Calculated properties

Formula	Symmetry	System	Functional	Remark	Result	experiment
intermetallic Pd₂CuAl₃	P3̄m1, no. 164	-	DFT-PBEsol	-	volume 14 Å³/atom	-
ordered Ba₀.₅Ca₀.₅MoN	P4̄m2, no. 115	-	DFT-r2SCAN	-	resistivity at 300 K 24 μΩ cm	-
CuAg3	Pm-3m	-	PET-OMAD-S (machine-learned potential)	-	bulk modulus 124 GPa	-
perovskite KZnF3	Pm-3m	-	DFT-r2SCAN	-	mean lattice thermal conductivity at 300 K 3.287 W/(m K); mean lattice thermal conductivity at 300 K with a single isotope of each element 3.298 W/(m K)	thermal conductivity 5.5 W/(m K) (295 K)
NaLuBi₂O₆ (sodium lutetium bismuth oxide)	R3, no. 146	-	DFT-PBEsol	-	computed band gap 0.8 eV	-
Sr3VAsO8	R3m	-	DFT-PBEsol	-	lowest optical phonon at the zone centre (negative if imaginary) -68.44 cm⁻¹; mean electronic relative permittivity 3.676; long-wavelength refractive index (mean over directions) 1.917; birefringence (extraordinary less ordinary index) 0.015	-
Ga2AlNSb2	I-4m2	-	DFT-HSE06	without LO-TO splitting	highest zone-center phonon 687 cm-1	-
HHgCl3	P-1	-	DFT (LDA)	-	volume 22 Å³/atom	-
Hf₄AuSnN₂ (hafnium gold tin nitride)	P6̄m2, no. 187	-	PET-OMat-S (machine-learned potential)	-	shear modulus (Hill average) 70.63 GPa; Young's modulus (Hill average) 184.4 GPa; elastic constant C11 239.0 GPa; elastic constant C12 105.6 GPa; elastic constant C13 120.1 GPa; elastic constant C33 251.2 GPa	-
Mo₂SnP (molybdenum tin phosphide)	Pmn2₁, no. 31	-	DFT-HSE06	-	volume 17 Å³/atom	-
CrB-type vanadium monoboride	Cmcm, no. 63	under biaxial strain of +1.2% in the (100) plane	DFT-r2SCAN	without LO-TO splitting	highest zone-center phonon 759 cm-1	-
HfSeH₂	R3̄m, no. 166	-	r2SCAN+D3(BJ)	-	formation energy -0.9 eV/atom	-
La₂FeZnO₆ (lanthanum iron zinc oxide)	R3̄, no. 148	-	r2SCAN-L	-	magnetic moment 0.2 μB/atom	-
intermetallic InAg₄Sn	C2/m, no. 12	-	WC	doubtful: it includes the strain energy of another functional's geometry	formation energy 0.0 eV/atom	-
TaTiSi	P-62m	-	mBEEF	-	density of states within about 0.2 eV of the Fermi level 0.720 states/eV per atom	-
Rb₃AgO₂ (rubidium silver oxide)	Ibam, no. 72	-	vdW-DF-cx	-	volume 24 Å³/atom	Rb3AgO2 (P212121): volume 24.55 Å³/atom (diffraction)